At the PBEsol level, CoFe in Cmmm shows an atomic volume of 10.9 Å³ per atom. In the lab, CoFe (Pm-3m) shows a volume of 11.66 Å³/atom (diffraction).